Simulation summary

## cubic Si3As4 (P-43m)
PET-OMat-S (machine-learned potential) results
volume: 22.1 Å³/atom

## SrTiNi2Bi2 (R3m), -0.8% biaxial strain in the (0001) plane
GGA-PBEsol results
volume: 21.8 Å³/atom

## trigonal As3Ga3N4Sb2 (P3m1), at p = 2 GPa
rVV10 results
volume: 17.3 Å³/atom

## tetragonal LiFePO4 (I-4)
PET-OMat-S (machine-learned potential) results
volume: 12.6 Å³/atom
measured: LiFePO4 (Pnma): volume 10.40 Å³/atom (293 K, diffraction)

## hexagonal Li2CS3 (P6_3/mcm)
r²SCAN results
volume: 16.0 Å³/atom

## cubic GaGe3 (Fm-3m)
GGA-PBE results
volume: 19.2 Å³/atom

## A15 V3Si
PET-OMAD-S (machine-learned potential) results
volume: 12.5 Å³/atom
measured: volume 13.03 Å³/atom (diffraction)

## Hf2Zr3TiN6 (P3m1), -3.6% biaxial strain in the (0001) plane
PET-OMAD-S (machine-learned potential) results
volume: 10.8 Å³/atom

## Ga2SeS (P-3m1), P-3m1 order with 0% unlike pairs
PBE+D3(BJ) results
volume: 23.2 Å³/atom

## hexagonal Sc2CO (P-6m2)
LDA results
volume: 13.3 Å³/atom

## cubic Mn6FeNi (Pm-3)
PET-OMat-S (machine-learned potential) results
volume: 10.8 Å³/atom

## hexagonal BaNbIr6Si4 (P6/mmm)
PET-OMat-S (machine-learned potential) results
volume: 16.7 Å³/atom

## rhombohedral Ca2Pd3Ge (R-3m)
r²SCAN results
volume: 18.7 Å³/atom

## Cd2AsCl (R3m), -2.4% biaxial strain in the (0001) plane
GGA-PBEsol results
volume: 28.1 Å³/atom

## trigonal PtIrNi2Si2 (P3m1)
LDA results
volume: 12.7 Å³/atom

## trigonal WMoS3Se (P3m1), at p = 2 GPa
GFN1-xTB (tight binding) results
volume: 17.2 Å³/atom

## MgZnTe2 (P3m1)
GGA-PBE results
volume: 32.0 Å³/atom

## monoclinic Al2Ga2P2AsSb (Cm)
PET-MAD-S 1.6 (machine-learned potential) results
volume: 23.0 Å³/atom

## O3-NaCrO2 (R-3m)
r²SCAN results
remark: not the ground state
volume: 10.2 Å³/atom

## cubic AlF3, relaxed from the R32 structure
PET-OMat-S (machine-learned potential) results
volume: 12.0 Å³/atom
measured: AlF3 (R-3c): volume 10.92 Å³/atom (diffraction)

## rocksalt ScAs
GGA-PBE results
volume: 20.7 Å³/atom
measured: volume 20.39 Å³/atom (diffraction)

## tetragonal ZnCu2WO4 (P4/mmm)
rev-vdW-DF2 results
volume: 10.4 Å³/atom

## monoclinic SnSiO4 (C2)
SevenNet-l3i5 (machine-learned potential) results
volume: 19.2 Å³/atom

## rhombohedral InGa2AlO6 (R3), R3 ordering, 100% unlike pairs
GGA-PBE results
volume: 10.5 Å³/atom